First-principles data

According to DFT-r2SCAN, LaYTi2O6 in P4/mmm has a volume of 11.9 Å³ per atom.
According to DFT-PBEsol, La3VSb5 in P63/mcm has a spin polarisation near the Fermi level of 37.78 % and a largest spin moment on one atom of 1.333 μB.
According to PET-OMat-S (machine-learned potential), TaW4 in I4/m has an elastic constant C44 of 102.8 GPa, a Poisson's ratio (Hill average) of 0.319, a longitudinal speed of sound in a polycrystal of 4.798 km/s, a transverse speed of sound in a polycrystal of 2.476 km/s and an elastic Debye temperature of 324.1 K. Experiment gives Ta0.20W0.80 (alloy, A2 (bcc), Im-3m) a Debye temperature of 354 K (calorimetric, low-temperature limit).
According to MS-PBEl, SrCaLu4O8 in Amm2 has a calculated band gap of 3.30 eV.
At the DFT-r2SCAN level, MnP-type PdGe (pressurized to 2.5 GPa) shows a lattice constant a of 5.719 Å, a lattice constant b of 3.560 Å, a lattice constant c of 6.235 Å, a density of 9.369 g/cm³, a mean distance to the nearest neighbour of 2.483 Å and a shortest distance from Pd to its first shell of neighbours of 2.483 Å. Measurements on PdGe (Pnma) find a = 5.782, b = 3.481, c = 6.259 Å (diffraction, on the paper's own axes).
According to DFT (LDA), Ni3Sn4 in C2/m (-2.4% uniaxial strain parallel to [100]) (remark: doubtful: the average over energy may be far from the value at the Fermi level itself, and can even change the other way) has a density of states within about 0.2 eV of the Fermi level of 0.417 states/eV per atom.
At the DD-RSH-CAM level, C3H4I2O2 in P21/c (pressurized to 0.5 GPa) shows a calculated band gap of 5.47 eV.
According to DFT-PBEsol, MgZnMo2N4 in P-3m1 has a mean electron mass of 0.68 electron masses.
According to DFT-r2SCAN, NiTi in P-3 (biaxially strained by -1% in the (0001) plane) has a strain normal to the (0001) plane of 1.383 %.
At the DFT-PBEsol level, Y4SnTe4 in C2/m shows a volume of 31.2 Å³ per atom.
At the SevenNet-l3i5 (machine-learned potential) level, Ru4Pd5 in I4/mmm shows an energy of formation of 0.13 eV per atom.
According to DFT-r2SCAN, Sc5Bi4Se in Immm has a lattice constant a of 4.160 Å, a lattice constant b of 5.932 Å, a lattice constant c of 20.95 Å, a density of 7.319 g/cm³ and a mean distance to the nearest neighbour of 2.923 Å.
According to rev-vdW-DF2, WTiS4 in P-6m2 has a volume of 18.4 Å³ per atom.
According to GAM, Ga2AlAs3 in C222 has a mean electron mass of 0.04 electron masses.
According to TASK, NbVO5 in P4/nmm has a calculated smallest direct gap of 2.434 eV.
At the DFT-r2SCAN level, Ta6CN5 in Amm2 shows a volume of 11.5 Å³ per atom.
According to DFT-HSE06, Na2AlGaSSe3 in P1 has a calculated smallest direct gap of 3.484 eV and a hole mass (harmonic mean over directions) of 0.630 m_e.
At the DFT-PBEsol level, CsRbSrH4 in Cmcm (remark: without LO-TO splitting) shows a top optical phonon of 1285 cm⁻¹.
According to DFT-PBEsol, WTaPd4 in P4/mmm has a density of states within about 0.2 eV of the Fermi level of 0.731 states/eV per atom.
At the DFT-r2SCAN level, NbMo6 in R-3m (+2.4% biaxial strain in the (0001) plane) shows a volume of 16.4 Å³ per atom.
According to HSEsol, wurtzite-derived ZnSiN2 has a calculated band gap of 4.77 eV.
According to DFT-r2SCAN, MgMn2GeO6 in R3 (remark: not the ground state) has a hole mass (harmonic mean over directions) of 1.172 m_e and a largest spin moment on one atom of 4.369 μB.
At the DFT-r2SCAN level, Sr6Al2O in Fm-3m shows a density of states within about 0.2 eV of the Fermi level of 1.156 states/eV per atom.
At the optB88-vdW level, AuPbSb in F-43m shows a bulk modulus of 61 GPa.
According to rVV10, C4H7I2NS2 in Cc (at 2.5 GPa) (remark: doubtful) has a mean electron mass of 7.30 electron masses.
According to r2SCANh, Ca2CdO2I2 in C2/m has a calculated smallest direct gap of 4.185 eV and a median energy of the optical transitions of 7.577 eV.
According to EAM (force field), TiPt7 in I4/mmm has a shear modulus (Hill average) of 54.50 GPa, a Young's modulus (Hill average) of 152.4 GPa, an elastic constant C11 of 300.5 GPa, an elastic constant C12 of 224.2 GPa, an elastic constant C13 of 223.7 GPa and an elastic constant C33 of 297.3 GPa.
According to DFT-HSE06, Ba3In2As2P2 in Cm (+0.75% biaxial strain in the (001) plane) has a longest distance from Ba to its first shell of neighbours of 3.810 Å.
At the PBEsol+DMFT level, TlVS2O8 in C2/m shows a largest lasting moment of a d shell in the paramagnet of 1.972 μB and a largest instantaneous moment of a d shell of 2.151 μB.
According to DFT-r2SCAN, Ag2In2SnSb in R3m has a density of 7.566 g/cm³, a mean distance to the nearest neighbour of 2.880 Å, a lattice constant a of 4.601 Å, a lattice constant c of 24.63 Å and a mean distance from the Ag site to its 8 nearest neighbours of 2.911 Å.
At the r2SCAN+D3(BJ) level, TaWS2Te2 in P3m1 (biaxially strained by -3.6% in the (0001) plane) shows an energy relative to the unstrained cell of 27.07 meV/atom and a mean in-plane stress, positive in tension of -5.382 GPa.
According to DFT-r2SCAN, Na2HgMnCl6 in R3 (antiferromagnetic order between adjacent (0001) planes) has a density of 3.577 g/cm³ and a mean distance to the nearest neighbour of 2.584 Å.